First-principles data

With LDA, we obtain for a 2D sheet of GaSe (gallium monoselenide) an E_vac − E_VBM of 5.9 eV. Calculations on WTiNbVO8 (Pm) with PET-OMat-S (machine-learned potential) yield a compression modulus of 187 GPa. Calculations on ordered NiGe0.5Si0.5 (#31) with PBE yield an a-axis lattice constant of 3.399 Å, a b-axis length of 5.324 Å, a lattice parameter c of 5.734 Å, a D_calc of 6.981 g cm⁻³, a mean nearest-neighbour distance of 2.322 Å and a shortest nearest-neighbor distance of 2.279 Å. Calculations on γ-lithium aluminium oxide with MACE-MPA-0 (machine-learned potential) yield a V/N of 11 Å³/atom. Experiment gives LiAlO2 (P41212) a volume of 10.43 Å³/atom (345 K, diffraction).